Simulation summary

Q: What does PET-OMAD-S (machine-learned potential) give for TaMo4 (I4/m)?
A: The V/N is 16 Å³ per atom.

As measured, AgLaOS (P4/nmm) has a volume of 18.53 Å³/atom (diffraction).
Task: estimate the DFT-PBE result for AgLaOS (P4/nmm, tetragonal).
Answer: V/N 19 Å³ per atom

Q: What does DFT-PBEsol give for GeCSi6 (Cm)?
A: The V/N is 18 Å³ per atom.

When TiO (Fm-3m) is measured, the volume is 9.11 Å³/atom (diffraction).
Q: What does MACE-MPA-0 (machine-learned potential) give for TiO (P-62m)?
A: The V/N is 10 Å³ per atom.

Q: What does rSCAN give for B2PSb (P3m1, trigonal)?
A: The V/N is 15 Å³ per atom.

When Cu (Fm-3m) is measured, the volume is 11.83 Å³/atom (diffraction).
Task: estimate the DFT-PBE result for fcc Cu.
Answer: V/N 12 Å³ per atom

Task: estimate the PET-MAD-S 1.6+D3(BJ) (machine-learned potential) result for Cl6CsRbSn (F-43m, cubic).
Answer: V/N 29 Å³ per atom

Q: What does PET-OMat-S (machine-learned potential) give for Mg3O4Zn (C2/m, monoclinic)?
A: The V/N is 10 Å³ per atom.

Q: What does rev-vdW-DF2 give for A15 Nb3Al (Pm-3n)?
A: The V/N is 18 Å³ per atom.

Q: What does DFT (r2SCAN) give for NiRuSi2 (P21, monoclinic)?
A: The V/N is 12 Å³ per atom.

Task: estimate the MACE-MPA-0 (machine-learned potential) result for Cu3Ni2 (C2/m, monoclinic).
Answer: V/N 12 Å³ per atom

Q: What does MACE-MPA-0 (machine-learned potential) give for B8Fe4Ni3Pd (Cm, monoclinic)?
A: The V/N is 8 Å³ per atom.